First-principles data

Q: What does DFT-PBEsol give for cubic zinc monosulfide (at 3 GPa)?
A: The static dielectric constant is 9.
In experiments on ZnS (F-43m) at ambient pressure, the static permittivity is 8.9 (300 K, oscillator fit to infrared reflectivity).

Task: estimate the DFT-PBEsol result for rock-salt KCl in Fm-3m.
Answer: static dielectric constant 5
Measurements on it find a static permittivity of 4.7 (sylvite).

Task: estimate the PBE+D3(BJ) result for ordered W₀.₅Mo₀.₅Se₂ in P6̄m2, hexagonal.
Answer: static dielectric constant 14

Task: estimate the DFT-PBE result for Cd₃SSe₂ in P3m1, trigonal (remark: doubtful).
Answer: static dielectric constant 13